Computed values

GaSeF in Pnnm, orthorhombic was studied in SevenNet-l3i5+D3(BJ) (machine-learned potential), where its atomic volume equals 19 Å3/atom. Ba3SiO in Pnma, orthorhombic was studied in r2SCAN+rVV10, where its atomic volume equals 30 Å3/atom. K2Rh2Se3S in Cm, monoclinic was studied in DFT (PBEsol), where its atomic volume equals 22 Å3/atom. CaYS2 (calcium yttrium sulfide) in C2/m, monoclinic was studied in r2SCAN+SOC, where its atomic volume equals 22 Å3/atom. Ba2AlSnAs in P21/m was studied in MACE-MPA-0 (machine-learned potential), where its atomic volume equals 36 Å3/atom. Sr5SSe4 in I4/mmm, tetragonal was studied in hybrid DFT (HSE06), where its atomic volume equals 30 Å3/atom. SrMgZnF6 (strontium magnesium zinc fluoride) in P312, trigonal was studied in BEEF-vdW, where its atomic volume equals 15 Å3/atom. Al2Se2Te in I41md, tetragonal was studied in DFT (PBEsol), where its atomic volume equals 28 Å3/atom. Within MACE-MPA-0 (machine-learned potential), Cd3ZnO4 in Cmmm is found to have an atomic volume of 13 Å3/atom. intermetallic SrCaCu4Al6 in P6/mmm, hexagonal was studied in DFT (r2SCAN), where its atomic volume equals 17 Å3/atom. Within DFT (PBEsol), ZrTi2GeO8 in Cmm2, orthorhombic is found to have an atomic volume of 11 Å3/atom. Within MACE-MPA-0 (machine-learned potential), intermetallic Ru3Co5 in Pmm2, orthorhombic is found to have an atomic volume of 12 Å3/atom. Within r2SCAN+D3(BJ)-ATM, RbMo3Se3 (rubidium molybdenum selenide) in P63/m, hexagonal is found to have an atomic volume of 24 Å3/atom. intermetallic SrCa2Au3 in P4/mmm, tetragonal was studied in MACE-MPA-0 (machine-learned potential), where its atomic volume equals 26 Å3/atom. Within SevenNet-0 (machine-learned potential), MgHg2S3 in Cmc21 is found to have an atomic volume of 26 Å3/atom. intermetallic NbPd3 in P63/mmc, hexagonal was studied in hybrid DFT (HSE06), where its atomic volume equals 15 Å3/atom. In experiments on NbPd3 (I4/mmm), the volume is 15.01 Å³/atom (diffraction). Within r2SCAN+D3(BJ), Hf3TiO8 (hafnium titanium oxide) in Immm, orthorhombic is found to have an atomic volume of 12 Å3/atom. intermetallic LaSc2Al2 in P4/mbm, tetragonal was studied in SevenNet-l3i5 (machine-learned potential), where its atomic volume equals 23 Å3/atom. intermetallic MgPtZn in F-43m, cubic was studied in r2SCAN+D3(BJ)-ATM, where its atomic volume equals 18 Å3/atom. Within DFT (r2SCAN), CaSO in Imm2, orthorhombic is found to have an atomic volume of 18 Å3/atom. intermetallic Sc5In2Al in I4/mmm, tetragonal was studied in r2SCAN+D3(BJ)-ATM, where its atomic volume equals 22 Å3/atom. TiSi2C3 in Imm2 was studied in DFT (PBEsol), where its atomic volume equals 11 Å3/atom. Within hybrid DFT (HSE06), intermetallic MoAlCu4 in C2, monoclinic (remark: doubtful) is found to have an atomic volume of 13 Å3/atom. Li2BeGeSe4 in I-4, tetragonal was studied in MACE-MPA-0+D3(BJ) (machine-learned potential), where its atomic volume equals 21 Å3/atom. NiCuAg5Zn in Pmmm was studied in MACE-MPA-0 (machine-learned potential), where its atomic volume equals 16 Å3/atom. Cd2Zn2Hg2S3Se3 in Cm, monoclinic was studied in PET-MAD-S 1.6 (machine-learned potential), where its atomic volume equals 25 Å3/atom. Ti5O in C2/c was studied in MACE-MPA-0 (machine-learned potential), where its atomic volume equals 15 Å3/atom. rock-salt MgS in Fm-3m was studied in AM05, where its atomic volume equals 18 Å3/atom. Experimentally, it has a volume of 17.61 Å³/atom (diffraction). Within hybrid DFT (HSE06), TiV2MoSi2 in Pm is found to have an atomic volume of 14 Å3/atom. Within PET-OMat-S (machine-learned potential), MoIr4Cu3Al4 in C2 is found to have an atomic volume of 14 Å3/atom. Within SevenNet-0+D3(BJ) (machine-learned potential), AgF2H in R-3m is found to have an atomic volume of 14 Å3/atom. BaAuGa in P213 was studied in DFT (r2SCAN), where its atomic volume equals 28 Å3/atom.